DFT results

tetragonal NiFe2Hf3 (P4/mmm) / vdW-DF2 / volume 16.5 Å³ per atom
monoclinic ZnCu2SiSSe3 (Cm), -0.8% biaxial strain in the (001) plane / PET-OMat-S+D3(BJ) (machine-learned potential) / volume 19.9 Å³ per atom
rhombohedral KRbO (R-3m) / r²SCAN / volume 23.7 Å³ per atom
monoclinic BiLaNa2Te3S (Pm) / OFR2 / volume 30.4 Å³ per atom
SnGe (P-6m2), -1% uniaxial strain along [0001] / PET-OMat-S (machine-learned potential) / volume 29.9 Å³ per atom
triclinic SrBa3N4Cl2 (P1) / GGA-PBEsol / volume 21.7 Å³ per atom
InGa5B2P8 (R3m) / GGA-PBEsol / volume 18.5 Å³ per atom
cubic Cu4RuNb (F-43m) / r²SCAN / volume 12.6 Å³ per atom
trigonal SnGeSSe3 (P3m1) / r2SCAN+D3(BJ) / volume 23.8 Å³ per atom
orthorhombic ordered Mg0.6Zn0.2Cd0.2 (Imm2), at 0.5 GPa / GGA-PBEsol / volume 20.4 Å³ per atom
tetragonal Ga2MgSiO6 (I4/m) / GGA-PBEsol / volume 9.5 Å³ per atom
perovskite KZnF3 (Pm-3m), at 5 GPa / MACE-MPA-0 (machine-learned potential) / volume 13.3 Å³ per atom [experimental value: KZnF3 (Pm-3m) at ambient pressure: volume = 13.29 Å³/atom (diffraction)]